Calculated properties

formula & space group & method & volume per atom [Å³/atom] & measured \\
\hline
NaPbSbTe3 & Pmn21 & r2SCAN+rVV10 & 32.3 & - \\
F5GeO2P & No. 5 & r2SCAN & 14.4 & - \\
ScOBr & Pmmn & r2SCAN+D4 & 20.4 & volume = 20.36 Å³/atom (293 K, diffraction) \\
lithium copper cobalt fluoride LiCuCoF6 & No. 7 & r2SCAN+U & 10.6 & - \\